Calculated properties

Calculations on Zr3Ru2Pt [P4/mmm] (+1% biaxial strain in the (001) plane) with PET-OMat-S (machine-learned potential) yield an energy relative to the unstrained structure of 2.048 meV/atom and a mean in-plane stress (negative in compression) of 1.745 GPa. With r²SCAN, we obtain for Ta2Al3Ti2 [R-3m] a DOS near EF (about ±0.2 eV) of 0.835 states/eV per atom. With SevenNet-0 (machine-learned potential), we obtain for CoNiSn6 [No. 148] a c11 of 57.31 GPa, a c12 of 57.69 GPa, a c13 of 46.16 GPa, a c33 of 63.94 GPa and a c44 of -70.12 GPa. With vdW-DF2, we obtain for Mg6S5Se [C2/m] a formation energy from the elements of -1.61 eV per atom. With HSE06@PBE, we obtain for CdZnTe2 [No. 156] a computed E_gap of 1.45 eV. Calculations on CH3N3O2S [No. 2] with HSE06+D3 yield a computed min. direct gap of 5.849 eV. With PBEsol, we obtain for Mn8Ge [I4/mmm] (-0.8% biaxial strain in the (001) plane) a DOS near EF (about ±0.2 eV) of 1.225 states/eV per atom, an energy relative to the unstrained structure of 1.342 meV/atom and a mean in-plane stress (negative in compression) of -2.435 GPa. Calculations on Ag2CoGeSe4 [No. 31] (moments aligned in the same direction) with LDA (remark: doubtful: this method may have relaxed the cell to another structure than the given one) yield a mean atomic volume of 21.6 A^3/atom. Calculations on GaAl4N5 [No. 87] (uniaxial strain ∥ [100]: -1.5%) with HSE06+BSE yield a BSE refractive index at 589 nm of 2.407. With PBEsol+DMFT, we obtain for Nb3WCo8Al4 [Pm-3m] a largest long-lived d-shell local moment in the paramagnetic state of 0.556 μB, a largest instantaneous d-shell magnetic moment of 1.710 μB and a m*/m_band of 1.970. Calculations on AgTlVF6 [No. 216] (-4.5% (111) biaxial strain) with PBEsol yield a mean atomic volume of 16.5 A^3/atom. Calculations on Hf2AuAs4 [No. 115] with PBEsol yield a DOS near EF (about ±0.2 eV) of 0.218 states/eV per atom. With PBEsol, we obtain for Ru2PtNiAl4 [No. 99] (remark: without LO-TO splitting) a top zone-centre optical mode of 384 cm-1. With PBEsol, we obtain for EuNi2Ga [No. 194] a computed E_gap of 0.00 eV. Calculations on HfVS3Te [No. 156] (-3% (0001) biaxial strain) with r2SCAN-L yield a computed E_gap of 0.00 eV. With SevenNet-0 (machine-learned potential), we obtain for LiNi2 [No. 227] a mean atomic volume of 11.9 A^3/atom. Calculations on CuCAsS [No. 160] with PBEsol yield a formation energy from the elements of 0.78 eV per atom. With r2SCAN+D3(BJ), we obtain for C16H11ClO [No. 1] (-1% (001) biaxial strain) a mean atomic volume of 9.8 A^3/atom. In experiments on unstrained C16H11ClO (P1), the volume is 10.22 Å³/atom (100 K, diffraction). Calculations on NaTi2Cl6 [No. 162] with SCAN yield a net magnetic moment μ of 0.33 μ_B/atom. With rSCAN, we obtain for Y2CoCu [No. 123] (remark: not the ground state) a DOS near EF (about ±0.2 eV) of 0.635 states/eV per atom, a mean carrier speed at the Fermi energy of 5.094 10⁵ m/s, a spin polarization ratio near the Fermi energy of 10.39 % and a maximum site-projected spin moment of 1.452 μB. Calculations on Mg6SeS2Te3 [P31m] (+0.5% biaxial strain in the (0001) plane) with PBEsol yield a conduction-band effective mass of 0.22 m_e. Calculations on SrTa2O6 [No. 12] (+0.5% (100) biaxial strain) with HSE06 yield a unit-cell parameter a of 9.989 Å, a unit cell dimension b of 3.885 Å, a lattice parameter c of 7.623 Å, a mass density of 6.768 g cm⁻³, a mean distance to the closest neighbouring atom of 1.948 Å and a minimum distance from Ta to its nearest neighbors of 1.816 Å. With PBEsol, we obtain for Rb2AuRhF6 [No. 225] a conduction-band effective mass of 0.67 m_e. Calculations on Ni5Sn [No. 155] (nonmagnetic calculation) with HSE06 yield a mean atomic volume of 11.9 A^3/atom. With SevenNet-0 (machine-learned potential), we obtain for Ga6PAs5 [C2] (+1% uniaxial strain along [100]) a mean atomic volume of 23.3 A^3/atom. With r2SCAN+D3(BJ), we obtain for C6H4ClN3 [No. 2] (at 1.5 gigapascals) a conduction-band effective mass of 3.20 m_e. Calculations on Sc4RuCo2Zn [R-3m] with MACE-MPA-0 (machine-learned potential) yield a GH of 51.65 GPa, a Hill Young's modulus EH of 133.7 GPa, a c11 of 171.5 GPa, a c12 of 80.40 GPa, a c13 of 74.47 GPa and a c33 of 173.0 GPa. Calculations on La2Y3ScS9 [No. 156] with HSE06 yield a mass density of 4.077 g cm⁻³, a mean distance to the closest neighbouring atom of 2.738 Å, a unit-cell parameter a of 4.404 Å, a lattice parameter c of 21.30 Å and a mean first-shell distance ⟨R⟩ for the S site of 3.050 Å. Calculations on Mo15Ru [No. 221] with PBEsol yield a computed E_gap of 0.00 eV. Calculations on Ni8B3C [P422] (+1.2% biaxial strain in the (110) plane) with MS-B86bl yield a DOS near EF (about ±0.4 eV) of 0.615 states/eV per atom. Calculations on Ba2In2O5 [No. 46] (uniaxial strain ∥ [010]: +2%) with PBEsol yield a conduction-band effective mass of 0.25 m_e. Calculations on HfRhGa [No. 62] with PBEsol+DMFT yield a largest long-lived d-shell local moment in the paramagnetic state of 0.044 μB, a largest instantaneous d-shell magnetic moment of 1.223 μB and a m*/m_band of 1.029.